Computed values

In the lab, CrSe (P63/mmc) shows a volume of 17.69 Å³/atom (diffraction). CrSe (P6₃/mmc, No. 194) was studied in MACE-MPA-0 (machine-learned potential), where its mean atomic volume equals 19.1 Å3/atom. Within r2SCAN, Al₂AsInP₂ (Imm2, No. 44) is found to have a mean atomic volume of 22.8 Å3/atom.